- Nb5Ga (space group P2/m): PBEsol (remark: doubtful: it relaxed to a cell whose proportions differ from the given one's by over 8%) atomic volume 17.0 Å³ per atom
- 8H-SiC (space group P63mc): MEAM (force field) atomic volume 10.4 Å³ per atom [experiment: volume = 10.34 Å³/atom (8-layer polytype, diffraction)]
- MgO2 (space group Immm): HSE06 atomic volume 9.5 Å³ per atom
- PtPdNi4 (space group F-43m): HSE06 atomic volume 12.4 Å³ per atom